Computed values

We ran LDA on Li2TaNbO6 in C2/c (remark: doubtful: it includes the strain energy of another functional's geometry) and found that its enthalpy of formation is -2.96 eV per atom.
We ran MACE-MPA-0 (machine-learned potential) on hercynite (FeAl2O4) and found that its volume per atom is 10.1 Å3/atom. As measured, FeAl2O4 (Fd-3m) has a volume of 9.69 Å³/atom (diffraction).
When Mn2PCl in P3m1 is calculated with PBEsol (remark: not the ground state), the mass density is 4.535 g cm⁻³, the mean NN distance is 2.251 Å, the lattice parameter a is 3.159 Å, the lattice constant c is 7.472 Å and the mean bond length between the Cl site and its 4 nearest neighbours is 2.414 Å.
When PbZn3SeSTe2 in Cm (on the lattice of CdZn3SeSTe2) is calculated with PBE, the mean NN distance is 2.501 Å and the mean bond length between the Pb site and its 4 nearest neighbours is 2.900 Å.
We ran PET-OMAD-S (machine-learned potential) on InBN2 in P3m1 and found that its min. optical phonon freq. at Γ (imag. as negative) is 189.1 cm-1.
We ran PBE+U on CsGaVO4 in Imm2 and found that its enthalpy of formation is -2.31 eV per atom.
When wurtzite AlSb in P6_3mc (ε_biax = -0.75% in the (10-10) plane) is calculated with PBEsol, the lattice constant c is 7.106 Å, the mass density is 4.254 g cm⁻³, the mean NN distance is 2.658 Å, the minimum distance from Sb to its nearest neighbors is 2.658 Å, the maximum distance from Sb to its first-shell neighbors is 2.665 Å and the perpendicular strain ε⊥ along the (10-10) normal is 0.519 %. As measured, unstrained AlSb (cubic, F-43m) has a density of 4.26 g/cm³ (298 K).
We ran PBE0@PBE on willemite-II Si3N4 (ε_[001] = +1%, uniaxial) and found that its computed lowest direct bandgap is 6.359 eV. Experiment gives unstrained Si3N4 (γ, spinel, Fd-3m) a band gap of 5.05 eV (direct).
We ran PBE on L12 NbRu3 and found that its volume per atom is 14.7 Å3/atom.
When ScTlSeTe in R3m is calculated with PBE, the enthalpy of formation is -1.08 eV per atom.
When CdMg2ZnS3Se in Cm (ε_biax = -2.4% in the (001) plane) is calculated with r2SCAN, the effective mass of electrons is 0.22 m_e.
When Al2SnO5 in Pnma is calculated with PBEsol, the directionally averaged hole effective mass (harmonic mean) is 4.000 m_e.
When Zn2HgS2Se in Cm is calculated with r2SCAN (remark: without LO-TO splitting), the maximum zone-center phonon frequency (no LO-TO splitting) is 322 cm-1.
When CaNi2Se4 in Fd-3m is calculated with r2SCAN, the total magnetic moment per atom is 0.29 μ_B/atom.
We ran PET-OMat-S (machine-learned potential) on NaLiNi2O4 in C2/m (ε_biax = +2% in the (001) plane) and found that its volume per atom is 9.7 Å3/atom.
We ran PBE on KNaPt4Se3S3 in Cm (ε_biax = +1.6% in the (001) plane) (remark: doubtful) and found that its directionally averaged hole effective mass (harmonic mean) is 1.218 m_e.
When ZrSi5N8 in I-4 is calculated with B3LYP, the computed lowest direct bandgap is 5.287 eV.
When Cu2Se in Pn-3m (at 1.5 GPa) is calculated with PBEsol, the lattice parameter a is 5.108 Å, the mass density is 5.134 g cm⁻³, the mean NN distance is 2.212 Å, the minimum distance from Se to its nearest neighbors is 2.212 Å, the maximum distance from Se to its first-shell neighbors is 2.212 Å and the volume change is -2.314 %. When Cu2Se (phase not stated) at ambient pressure is measured, the density is 6.7 g/cm³.
We ran r2SCAN on SiO2 in I41/amd (at 8 GPa) (remark: doubtful: it includes the strain energy of another functional's geometry) and found that its enthalpy with the Ibam phase taken as zero is -374.3 meV per atom.
We ran r2SCAN on Sc4Se3S in Pm-3m (remark: doubtful) and found that its density of states within about 0.2 eV of the Fermi energy is 0.532 states/eV per atom.
When HfGeO4 in P321 (P = 0.5 GPa) is calculated with HSE06@PBE, the computed lowest direct bandgap is 5.801 eV.
We ran LDA on δ3-MoN (+2.25% (0001) biaxial strain, out-of-plane dimension fixed) and found that its mean NN distance is 2.139 Å, its minimum distance from N to its nearest neighbors is 2.127 Å and its maximum distance from N to its first-shell neighbors is 2.222 Å.
We ran GFN1-xTB (tight binding) on Pt in Fm-3m and found that its volume per atom is 17.3 Å3/atom. Measurements on it find a volume of 15.09 Å³/atom (diffraction).
We ran PBE+D3(BJ) on MoReS2Te2 in P-6m2 and found that its enthalpy of formation is -0.38 eV per atom.